Task: estimate the r²SCAN result for SnSi3 (R3m).
Answer: atomic volume 23.5 Å³/atom

Task: estimate the PBEsol result for Ga3Al2P3As2 (R3m) (+4.5% shear strain between [0001] and [1-100]).
Answer: electron band mass 0.36 m0

Task: estimate the rigid-ion Morse (force field) result for tetragonal perovskite BTO (-1.2% uniaxial strain along [110]).
Answer: atomic volume 12.8 Å³/atom
When unstrained BaTiO3 (P4mm) is measured, the volume is 12.86 Å³/atom (diffraction).

Task: estimate the WC result for Au₂In (P6₃/mmc).
Answer: atomic volume 18.7 Å³/atom

Task: estimate the PBE result for Pt₂O (P3̄m1) (remark: doubtful).
Answer: N(E) within ~0.2 eV of E_F 0.295 states/eV per atom, Drude ħω_p (rms average over x, y and z) 1.786 eV and Drude plasma frequency for light polarized in the basal plane 1.955 eV

Task: estimate the PW91 result for TiCrO₄ (Pmn2₁) (+2.25% shear strain between [010] and [001]).
Answer: N(E) within ~0.4 eV of E_F 0.199 states/eV per atom, near-E_F spin polarization 99.43 % and largest local spin magnetic moment μ_spin 1.999 μ_B

Q: What does PET-OMAD-S (machine-learned potential) give for Zr₄NbN₅ (R3̄m)?
A: The elastic stiffness c44 is 183.8 GPa, the Poisson's ratio (Voigt–Reuss–Hill average) is 0.275, the longitudinal acoustic velocity (polycrystalline average) is 7.518 km s⁻¹, the speed of sound (shear waves, polycrystal) is 4.186 km s⁻¹ and the θ_D from elastic constants is 614.6 K.

Task: estimate the PBE+D3(BJ) result for ordered GaSe₀.₅S₀.₅ (P3m1) (at 4.5 GPa).
Answer: cell length a 3.601 Å, lattice constant c 14.75 Å, density ρ 5.024 g/cm^3, average distance from each atom to its closest neighbor 2.369 Å and average distance from the Ga site to its 4 nearest neighbors 2.380 Å

Q: What does TPSS give for rutile molybdenum dioxide (P4₂/mnm)?
A: The N(E) within ~0.2 eV of E_F is 0.315 states/eV per atom.

Q: What does PBEsol give for IrNi₃GeSi₃ (Pm)?
A: The N(E) within ~0.2 eV of E_F is 0.275 states/eV per atom.

Q: What does PBE+D3 give for Cd2ZnTe3 (Cm) (Cm order) (remark: doubtful: it includes the strain energy of another functional's geometry)?
A: The energy relative to the ordered Imm2 structure is 4.753 meV atom⁻¹.

Q: What does PET-OMat-S (machine-learned potential) give for NiAs-type SnCu (P6₃/mmc)?
A: The atomic volume is 19.4 Å³/atom.
As measured, it has a volume of 19.33 Å³/atom (diffraction).

Task: estimate the PBEsol result for L12 PtPd₃ (Pm3̄m).
Answer: theoretical VBM–CBM gap 0.00 eV

Q: What does PBE give for Ga₂Si₂O₇ (Fd3̄m) (at 6 GPa)?
A: The hole effective mass (harmonic mean over directions) is 1.457 m0.

Task: estimate the GLLB-SC result for 14H-silicon carbide (-3.6% biaxial strain in the (0001) plane).
Answer: electron band mass 0.58 m0
When unstrained SiC (α, wurtzite, P63mc) is measured, the electron mass is 0.6 m_e.

Q: What does rev-vdW-DF2 give for a nanosheet of ordered In₀.₅Ga₀.₅Se (-1.5% biaxial strain in its plane)?
A: The electron band mass is 0.16 m0.